First-principles data

| formula | symmetry | case | theory | remark | result | measured |
|---|---|---|---|---|---|---|
| Sr6LiMgIn4 | C2/m | -1.5% uniaxial strain along [100] | HISS | - | theoretical band gap 0.00 eV | - |
| Pt4CoFe3 | P4/mmm | - | DFT-r2SCAN | - | net magnetic moment 1.60 μB/atom | - |
| CrRh6Ru | P4/mmm | - | DFT-PBEsol | - | transverse speed of sound in a polycrystal 3.873 km/s; elastic Debye temperature 539.8 K | - |
| V5Ba5O14 | P-3m1 | - | DFT-PBEsol | - | density of states within about 0.4 eV of the Fermi level 0.389 states/eV per atom; spin polarisation near the Fermi level 50.64 %; largest spin moment on one atom 1.591 μB | - |
| InFeHf2 | P4/mmm | - | SG4 | doubtful | mean Fermi velocity 2.326 10⁵ m/s | - |
| AuAgCo4Zr6 | I4/mmm | -0.5% [001] uniaxial strain | DFT-HSE06 | - | density of states within about 0.4 eV of the Fermi level 0.818 states/eV per atom | - |
| ReSTe | Cm | - | DFT-HSE06 | - | density of states within about 0.4 eV of the Fermi level 0.187 states/eV per atom | - |
| Zn3Hg3CdTe7 | R3m | (0001)-plane biaxial strain: -2.4% | DFT-r2SCAN | - | strain normal to the (0001) plane 1.747 % | - |
| V4ZnC2As | P-6m2 | -1.5% uniaxial strain along [11-20] | PBEsol+DMFT | - | largest lasting moment of a d shell in the paramagnet 0.145 μB; largest instantaneous moment of a d shell 1.808 μB; mass enhancement of the quasiparticles 1.212 | - |
| SnSi6C3Ge4 | Imm2 | - | DFT-PBEsol | - | density of states within about 0.4 eV of the Fermi level 0.145 states/eV per atom | - |
| InRh2Nb2Sb | I-42d | - | DFT-PBEsol | doubtful: the gap is so narrow that the bands may be inverted | mean electron effective mass 0.20 m_e | - |
| La4Al2O | I4/mmm | +3.6% shear strain between [110] and [001] | DFT-r2SCAN | - | density of states within about 0.2 eV of the Fermi level 0.700 states/eV per atom; energy relative to the unstrained cell 1.605 meV/atom; shear stress 0.479 GPa | - |
| LaCa3Se4 | Cmmm | -1.5% [010] uniaxial strain | DFT-r2SCAN | - | volume 26.5 Å³/atom | - |
| C24H18N6 | P-1 | +1.2% biaxial strain in the (010) plane | HSE06+D3 | - | lattice constant a 6.985 Å; lattice constant b 8.500 Å; lattice constant c 9.584 Å; density 1.343 g/cm³; mean distance to the nearest neighbour 1.153 Å; shortest distance from H to its first shell of neighbours 1.018 Å | C24H18N6 (P-1): a = 6.899, b = 8.655, c = 9.67 Å (single crystal, 298 K, single-crystal X-ray diffraction, on the paper's own axes) |
| MnI3 | P63/mcm | spins up-down-up-down | BEEF-vdW | - | theoretical band gap 0.00 eV | - |
| Bi2Zn | P-3m1 | strained +1.8% in shear between [1-100] and [0001] | optB88-vdW | doubtful: the cells may differ in a second way, such as a distortion that only some of them made, so their differences needn't come from the stated change | density of states within about 0.2 eV of the Fermi level 0.461 states/eV per atom | - |